DFT results

| crystal | symmetry | system | lab value | theory | remark | result |
|---|---|---|---|---|---|---|
| SnGeSb4Te8 | - | 2D sheet, -0.8% in-plane uniaxial strain perpendicular to the shortest lattice vector | - | DFT (PBE) | - | a-axis length 4.316 Å; unit-cell edge length b 7.412 Å; mean nearest-neighbour distance 2.993 Å; out-of-plane distance between the outermost atoms 11.38 Å; shortest Ge–neighbor distance in the first coordination shell 2.796 Å; longest center-to-vertex distance in the Ge coordination polyhedron 2.838 Å |
| CuScZr2 | Pmm2 | under an applied pressure of 6 GPa | - | DFT (PBEsol) | - | a-axis length 3.259 Å; unit-cell edge length b 4.903 Å; c-axis lattice parameter 4.532 Å; volumetric mass density 6.673 g/cm^3; mean nearest-neighbour distance 2.790 Å; average distance from the Cu site to its 12 nearest neighbors 3.010 Å |
| Cd5MnS5Se | P3m1 | under an applied pressure of 0.5 GPa | - | r2SCAN meta-GGA | - | a-axis length 4.151 Å; c-axis lattice parameter 20.25 Å; volumetric mass density 4.704 g/cm^3; mean nearest-neighbour distance 2.528 Å; average distance from the Mn site to its 4 nearest neighbors 2.495 Å |
| ordered Ge0.75Sn0.25 | P-4m2 | - | - | DFT (PBE) | - | a-axis length 4.232 Å; c-axis lattice parameter 6.003 Å; volumetric mass density 5.200 g/cm^3; mean nearest-neighbour distance 2.565 Å; shortest Ge–neighbor distance in the first coordination shell 2.535 Å; longest center-to-vertex distance in the Ge coordination polyhedron 2.655 Å |
| Zr2HfS6 | I4/mmm | under an applied pressure of 6 GPa | - | r2SCAN meta-GGA | - | a-axis length 4.340 Å; c-axis lattice parameter 18.42 Å; volumetric mass density 5.298 g/cm^3; mean nearest-neighbour distance 2.653 Å; average distance from the S site to its 4 nearest neighbors 2.658 Å |
| C54 TiSi2 | Fddd | - | a = 4.8, b = 8.27, c = 8.55 Å (quoted from Rosenkranz and Frommeyer, on the paper's own axes), density = 4 g/cm³ (orthorhombic) | DFT (PBE) | - | a-axis length 4.806 Å; unit-cell edge length b 8.267 Å; c-axis lattice parameter 8.557 Å; volumetric mass density 4.065 g/cm^3; mean nearest-neighbour distance 2.541 Å; shortest Si–neighbor distance in the first coordination shell 2.533 Å |
| Cd2HgSTe2 | Imm2 | uniaxial [001] strain of +1.6% | - | r2SCAN meta-GGA | - | a-axis length 4.481 Å; unit-cell edge length b 4.482 Å; c-axis lattice parameter 19.13 Å; volumetric mass density 6.160 g/cm^3; mean nearest-neighbour distance 2.715 Å; shortest Te–neighbor distance in the first coordination shell 2.817 Å |
| Mn6RuPtN2 | P4/mmm | +1% biaxial strain in the (110) plane | - | DFT (PBE) | doubtful | a-axis length 3.884 Å; c-axis lattice parameter 7.832 Å; volumetric mass density 9.188 g/cm^3; mean nearest-neighbour distance 2.097 Å; shortest N–neighbor distance in the first coordination shell 1.948 Å; longest center-to-vertex distance in the N coordination polyhedron 1.967 Å |
| Mn2FeGe | Ama2 | uniaxial [001] strain of -3% | - | DFT (PBE) | - | a-axis length 4.182 Å; unit-cell edge length b 9.044 Å; c-axis lattice parameter 4.979 Å; volumetric mass density 8.407 g/cm^3; mean nearest-neighbour distance 2.443 Å; shortest Mn–neighbor distance in the first coordination shell 2.397 Å |
| ScAlO3 | R32 | - | ScAlO3 (perovskite, Pnma): density = 4.28 g/cm³ | DFT (PBE) | - | a-axis length 5.099 Å; c-axis lattice parameter 13.68 Å; volumetric mass density 3.881 g/cm^3; mean nearest-neighbour distance 1.968 Å; shortest Sc–neighbor distance in the first coordination shell 2.023 Å; longest center-to-vertex distance in the Sc coordination polyhedron 2.216 Å |
| ordered Sn0.0625Ge0.0625Si0.875 | P-42m | - | - | DFT (PBE) | - | a-axis length 5.557 Å; c-axis lattice parameter 11.11 Å; volumetric mass density 2.829 g/cm^3; mean nearest-neighbour distance 2.392 Å |
| Fe4Ta2O9 | P-3c1 | under biaxial strain of +0.75% in the (0001) plane | unstrained Fe4Ta2O9 (trigonal corundum-derived, P-3c1): a = 5.232, c = 14.238 Å (296 K, powder XRD) | DFT (PBE) | - | a-axis length 5.251 Å; c-axis lattice parameter 14.23 Å; volumetric mass density 7.127 g/cm^3; mean nearest-neighbour distance 2.002 Å; shortest Ta–neighbor distance in the first coordination shell 1.923 Å; longest center-to-vertex distance in the Ta coordination polyhedron 2.143 Å |
| Lu2AuAlSe5 | P3m1 | under an applied pressure of 0.5 GPa | - | rev-vdW-DF2 | - | a-axis length 3.953 Å; c-axis lattice parameter 15.61 Å; volumetric mass density 7.614 g/cm^3; mean nearest-neighbour distance 2.683 Å; shortest Se–neighbor distance in the first coordination shell 2.607 Å; longest center-to-vertex distance in the Se coordination polyhedron 2.976 Å |
| Ti5VSn3 | P63/mcm | - | - | DFT (PBE) | - | a-axis length 8.229 Å; c-axis lattice parameter 5.563 Å |
| SrHfO3 | P4/mbm | under biaxial strain of -3% in the (110) plane | unstrained SrHfO3 (perovskite): density = 7.74 g/cm³ (from unit-cell volume) | DFT (PBEsol) | - | a-axis length 5.683 Å; c-axis lattice parameter 4.017 Å; volumetric mass density 8.050 g/cm^3; mean nearest-neighbour distance 2.135 Å; shortest O–neighbor distance in the first coordination shell 2.008 Å; longest center-to-vertex distance in the O coordination polyhedron 2.098 Å |
| zinc-blende GaP | F-43m | - | a = 5.451 Å (zincblende, 300 K), density = 4.1297 g/cm³ (single crystal, 300 K) | DFT (PBEsol) | - | a-axis length 5.435 Å; volumetric mass density 4.165 g/cm^3; mean nearest-neighbour distance 2.354 Å; shortest Ga–neighbor distance in the first coordination shell 2.354 Å; longest center-to-vertex distance in the Ga coordination polyhedron 2.354 Å |